1. ordered Sb2S1.5Se1.5 [Pm, no. 6]: PBE+D3(BJ) average interlayer distance d 5.755 Å
2. Th-Cd compound ThCd2 [P6/mmm, no. 191]: r²SCAN enthalpy of formation -0.22 eV per atom
3. Zn2Sn2AsP3 [C2]: optB86b-vdW (remark: doubtful: it includes the strain energy of another functional's geometry) ZnSnAs2–ZnSnP2 mixing energy (I-42d endmembers as reference) 2.843 meV atom⁻¹
4. VMo3N4 [P-3m1], Ti substituting for V, 1 in 4: GGA-PBE density of states within about 0.4 eV of the Fermi energy 0.433 states/eV per atom
5. α-PtO2 [P-3m1, no. 164], 2D sheet, N = 2 layers: HSE06@PBE valence band maximum below the vacuum level 8.11 eV
6. LiPd2Cu [Fm-3m], (110) surface, 8.5 Å film: GGA-PBE (remark: doubtful) density of states within about 0.2 eV of the Fermi energy 0.537 states/eV per atom
7. tetragonal ZrO2, (100) face, 9.0 Å thick: GGA-PBEsol surface energy γ 1.53 J m⁻² [measured: ZrO2 (tetragonal, P42/nmc): mean surface energy = 0.9 J/m² (powder, nanostructure, surface enthalpy, nanocrystalline, area from XRD crystallite size, oxide melt solution calorimetry)]
8. Na4PBr [R-3m], Te substituting for Br, 1 in 4: r²SCAN (remark: doubtful: it includes the strain energy of another functional's geometry) substitution energy E_sub 0.78 eV
9. CaCdF4 [C2/m], (100) surface, 18.7 Å film: HSE06@PBE valence band maximum below the vacuum level 9.71 eV
10. Na6Cl5Br [C2/m, no. 12], V_Na^× (next to 1 Br and 5 Cl), supercell size: 36 atoms: RPBE cell spin magnetic moment 0.999 Bohr magnetons, maximum site-projected spin moment 0.212 Bohr magnetons
11. ordered AlSb0.25As0.75 [P-43m, no. 215], Te_As, substituted fraction x = 1/12: GGA-PBEsol cell length a 5.829 Å, ⟨d⟩ from the doped site to its 4 NNs 2.718 Å, volumetric strain based on volume per atom 1.311 %
12. titanium molybdenum nitride TiMoN [I-4m2, no. 119], (100) face, 4.2 Å thick: optB88-vdW density of states within about 0.2 eV of the Fermi energy 0.771 states/eV per atom
13. GeSb2Te4 [R3m, no. 160], 2D sheet, 1 layer thick: DFT-LDA computed band gap 0.33 eV
14. Heusler TiRu2Al [Fm-3m, no. 225], Pt_Ru, substituted fraction x = 1/16: r²SCAN (remark: doubtful) density of states within about 0.4 eV of the Fermi energy 0.588 states/eV per atom
15. ordered Ge0.5Si0.5O2 [P-421m, no. 113], (100) face, 6.5 Å thick: GGA-PBE surface energy γ 0.85 J m⁻²
16. Ti2AuCu [P4mm], Zr substituting for Ti (next to 2 Au, 4 Cu and 8 Ti), 25% Zr: GGA-PBEsol cell length a 3.244 Å, cell length c 6.038 Å, ⟨d⟩ from the doped site to its 14 NNs 2.955 Å, volumetric strain based on volume per atom 5.054 %
17. Na-Tl compound NaTl [Pm-3m, no. 221]: MACE-MPA-0 (machine-learned potential) volume per atom 29.4 A^3/atom [measured: NaTl (Fd-3m): volume = 26.19 Å³/atom (diffraction)]
18. wurtzite GaN [P63mc], Pb substituting for Ga, 1 in 18: GGA-PBE (remark: doubtful: it includes the strain energy of another functional's geometry) substitution energy E_sub 4.34 eV
19. Ni-Ti compound NiTi2 [Fm-3m, no. 225]: GGA-PBEsol enthalpy of formation 0.06 eV per atom [measured: NiTi2 (Fd-3m): formation enthalpy = -80.4 kJ/mol (298 K)]
20. niobium nitride Nb4N5 [I4/m, no. 87]: GGA-PBE enthalpy of formation -1.08 eV per atom
21. cobalt nickel silicide CoNi3Si8 [Pmmm, no. 47], V_Ni^× (site 1 of 2), relative to the pure elements, supercell of 24 atoms: r²SCAN formation energy E_f 2.75 eV
22. ordered Hf1.5Zr0.5Mo0.5W0.5N3 [R3, no. 146]: optB86b-vdW density of states within about 0.4 eV of the Fermi energy 0.413 states/eV per atom
23. hafnium tin sulfide HfSnS4 [P3m1, no. 156], Sc_Hf, substituted fraction x = 1/4: rev-vdW-DF2 substitution energy E_sub 0.58 eV
24. aluminum gallium nitride Al5GaN6, (10-10)-oriented slab, thickness ≈ 9 Å, indexed as {11-20} in the underlying hexagonal cell: DFT-LDA computed band gap 2.86 eV